Crystal & Symmetry & Method & Computed band gap E$_g$ [eV] & measured \\
\hline
monoclinic Zn$_2$NH$_2$F$_3$ & Cm & DD-r²SCANH with spin-orbit coupling & 7.55 & - \\
hexagonal Ga$_5$PdCa$_3$ & P-62m & r²SCAN & 0.00 & - \\
CaMgPd & P4/nmm & PBEsol & 0.00 & - \\
monoclinic phospham (PN$_2$H) & Cc & DD-RSH-CAM & 7.59 & - \\
orthorhombic BaSiN$_2$ & Cccm & r²SCAN & 2.28 & BaSiN2 (Cmce): band gap = 4.1 eV (powder, diffuse reflectance) \\
MnPtAs4 & P2/m & r²SCAN & 0.00 & - \\
cubic Li$_9$Br$_7$Cl$_2$ & Fm-3m & HSE06 & 6.37 & - \\
NiTeO4 & P21/c & HSE06 & 2.57 & - \\
monoclinic TiO$_5$Se & C2/c & HSE06 & 4.40 & - \\
cubic IrSbTe & P2$_1$3 & HSE06 & 1.26 & - \\
monoclinic LaSrBr$_5$ & Cc & DD-r²SCANH with spin-orbit coupling & 5.59 & - \\
monoclinic Pb$_3$KSbTe$_5$ & C2/m & r²SCAN+rVV10 & 0.50 & - \\
rhombohedral yttrium chloride (YCl$_3$) & R-3c & r²SCAN+rVV10 & 4.98 & - \\
Cs2SnBi2 & Ibam & HSE06 & 0.91 & - \\
orthorhombic MoO$_2$Cl$_2$·H$_2$O & Pmn2$_1$ & HSE06 & 3.56 & - \\
hexagonal BeNaSb & P6$_3$/mmc & GW (G0W0@r²SCAN) & 1.82 & - \\
Ca2Mn4As3P & P4mm & HSE06 & 0.64 & - \\
orthorhombic ordered Cs$_{0.75}$Na$_{0.25}$Ge & Cmcm & HSE06 & 1.59 & - \\
tetragonal HfBa$_2$O$_4$ & I4/mmm & HSE06 & 4.85 & - \\
rock salt strontium polonide & - & r²SCAN+rVV10 & 1.91 & - \\
tetragonal ditantalum silicide (Ta$_2$Si) & I4/mcm & r²SCAN+rVV10 & 0.00 & band gap = 0 eV (metallic, no gap) \\
cubic CuY$_3$Cl$_3$ & Pm-3m & r²SCAN+rVV10 & 0.00 & - \\
hexagonal NiBaNaH$_3$ & P6$_3$/mmc & HSE06 & 2.03 & - \\
tetragonal CdCs$_2$GeTe$_4$ & I-42m & r²SCAN+rVV10 & 0.95 & - \\
trigonal Pb$_2$Tl$_2$Ge$_2$O$_7$ & P-3m1 & r²SCAN & 2.93 & - \\
Sn2OF2 & P21/m & HSE06 & 3.25 & - \\
monoclinic VCs$_2$O$_3$F & Cm & HSE06 & 5.28 & - \\
BaBeAlI7 & P1 & r²SCAN & 3.57 & - \\
BiCuSeCl2 & Cmcm & HSE06 & 1.70 & BiCuSeCl2 (Pnma): band gap = 1.33 eV (powder, 300 K, diffuse reflectance) \\
monoclinic NaSbP$_2$Se$_6$ & P2$_1$/c & G0W0 with spin-orbit coupling & 2.43 & - \\
KRhO2 & R-3m & GW (G0W0@r²SCAN) & 2.98 & - \\
monoclinic lead metavanadate (PbV$_2$O$_6$) & C2/m & HSE06 & 3.15 & PbV2O6 (Pnma): band gap = 2.6 eV \\